formula  space group  system  method  remark  result  experiment
Se2 Te1 Zn3  Imm2, orthorhombic  -  GGA-PBEsol  -  K_0 60 GPa  -
F6 Pd1 Zr1  R3̄, rhombohedral  -  r²SCAN  -  theoretical band gap E_g 0.00 eV  -
Co2 Ir1 Ti3  P4/mmm, tetragonal  -  MVS  -  DOS near E_F (about ±0.2 eV) 0.724 states/eV per atom; spin polarization near the Fermi level 67.43 %; largest on-site spin moment 1.440 μB  -
6H-lead iodide  -  -  LDA  without LO-TO splitting  maximum zone-center phonon frequency (no LO-TO splitting) 131 cm^-1  PbI2 (layered hexagonal, P-3m1): highest zone-centre phonon = 94.1 cm⁻¹ (film, 300 K, Raman)
In2 S1 Te2  Cc, monoclinic  -  r²SCAN  -  ω_max(Γ) of the simulation cell 334.1 cm^-1  -
CaLa3Pd2Zn4  C2  -  PET-OMAD-S (machine-learned potential)  -  K_0 63 GPa  -
ordered AlAs₀.₅Sb₀.₅  R3̄m, rhombohedral  -  HSE  doubtful: it includes the strain energy of another functional's geometry  heat of formation -0.13 eV atom⁻¹  -
Ni2 Pt1 Si4  R3̄m, rhombohedral  -  MACE-MPA-0 (machine-learned potential)  -  elastic stiffness constant C44 82.70 GPa; VRH Poisson's ratio 0.338; longitudinal wave velocity of the polycrystalline aggregate 5.864 km/s; transverse sound velocity v_t of the polycrystalline aggregate 2.901 km/s; Θ_D (elastic) 403.0 K  -
arsenopyrite-type iridium pernitride  -  uniaxially strained by +1.2% along [010]  SevenNet-l3i5 (machine-learned potential)  without LO-TO splitting  maximum zone-center phonon frequency (no LO-TO splitting) 801 cm^-1  -
Al1 Co4 Ti3  Im3̄m, cubic  using the Co₄Ti₃Fe cell parameters  PET-OMat-S (machine-learned potential)  without LO-TO splitting  maximum zone-center phonon frequency (no LO-TO splitting) 325 cm^-1  -
ordered Ga₀.₂Sc₀.₆In₀.₂N  Imm2, orthorhombic  -  DD-r2SCANH+SOC  -  theoretical band gap E_g 2.34 eV  -
cadmium oxide  I4/m, tetragonal  uniaxially strained by +2.4% along [100]  r2SCAN+rVV10  -  theoretical direct band gap 0.523 eV  unstrained CdO (Fm-3m): smallest direct gap = 2.2 eV
Be1 Mg2 S1 Te2  Imm2, orthorhombic  -  r²SCAN  -  m_e* 0.35 m_0  -
Ba4 O10 Pb3  I4/mmm, tetragonal  -  GGA-PBEsol  -  average volume per atom 16.4 Å³ per atom  -
Ge3 La1 Pt1  I4mm, tetragonal  uniaxially strained by -1.5% along [001]  r²SCAN  without LO-TO splitting  maximum zone-center phonon frequency (no LO-TO splitting) 238 cm^-1  -
Rb2Sb2STe2Se  P1  -  r²SCAN  without LO-TO splitting  maximum zone-center phonon frequency (no LO-TO splitting) 333 cm^-1  -
Ag2 Se2 Sn1 Te1  Cmc2₁, orthorhombic  -  HSE  -  m_h* (harmonic average over directions) 0.224 m_0  -
Cr1 Rb1 Se2  R3m, rhombohedral  -  PET-OMat-S (machine-learned potential)  -  heat of formation -0.68 eV atom⁻¹  -
Y4InZn  P4/mmm  -  HSE  -  K_0 52 GPa  -
ordered CdS₀.₅Se₀.₅  P3m1, trigonal  -  Stillinger-Weber (force field)  -  relative total energy (P4̄m2 phase taken as zero) 1.66 meV/atom  -
orthorhombic antimony selenide  Pnma, orthorhombic  biaxially strained by -3% in the (010) plane  HSE06+D3  -  lowest optical phonon frequency at Γ (imaginary shown as negative) 18.42 cm^-1  -
Bi1 O2 Sc2  I4/mmm, tetragonal  -  AM05+U  -  DOS near E_F (about ±0.2 eV) 0.114 states/eV per atom  -
F2 Ni1 O2  P1̄, triclinic  using the PdO₂F₂ cell parameters  LDA+U  -  largest on-site spin moment 1.432 μB  -
F6 Ge2 Pb1  C2/m, monoclinic  -  LDA  -  heat of formation -2.37 eV atom⁻¹  -